DFT results

rVV10 run on rhombohedral In3GaSe3S in R3m (remark: without LO-TO splitting) finished: top zone-centre optical mode = 255 cm^-1
vdW-DF-C09 run on hexagonal MoP (remark: without LO-TO splitting) finished: top zone-centre optical mode = 413 cm^-1 [experiment: highest zone-centre phonon = 409 cm⁻¹ (single crystal, Raman at room temperature)]
r2SCAN run on Y2TiMoO8 in I-4 (remark: without LO-TO splitting) finished: top zone-centre optical mode = 882 cm^-1
PBEsol run on rhombohedral V2WC2 in R3m (remark: without LO-TO splitting) finished: top zone-centre optical mode = 715 cm^-1
EAM (force field) run on tetragonal Ta8Au in I4/mmm (remark: without LO-TO splitting) finished: top zone-centre optical mode = 155 cm^-1
MACE-MPA-0 (machine-learned potential) run on hexagonal Ti3AgN2 in P63/mmc (remark: without LO-TO splitting) finished: top zone-centre optical mode = 534 cm^-1
r2SCAN run on orthorhombic Cu2CdHfSe2Te2 in Fmm2, +1% biaxial strain parallel to (001) (remark: without LO-TO splitting) finished: top zone-centre optical mode = 227 cm^-1
PBEsol run on tetragonal BaSb2O6 in P4/mmm (remark: without LO-TO splitting) finished: top zone-centre optical mode = 863 cm^-1
PBEsol run on triclinic CaAg2SiS3Se in P1 (remark: without LO-TO splitting) finished: top zone-centre optical mode = 504 cm^-1
r2SCAN run on monoclinic PdAlTe4 in C2/m (remark: without LO-TO splitting) finished: top zone-centre optical mode = 275 cm^-1
PBEsol run on trigonal MgAl2Si2 in P-3m1 (remark: without LO-TO splitting) finished: top zone-centre optical mode = 375 cm^-1
r2SCAN run on orthorhombic CaO2 in Cmcm, +1.5% biaxial strain parallel to (001) (remark: without LO-TO splitting) finished: top zone-centre optical mode = 876 cm^-1